PbP2O6 (P21/c): theory against experiment

### Volume
| source | value | notes |
|---|---|---|
| r2SCAN meta-GGA | 14.21 Å³/atom | calculated |
| measured | 13.91 Å³/atom | diffraction |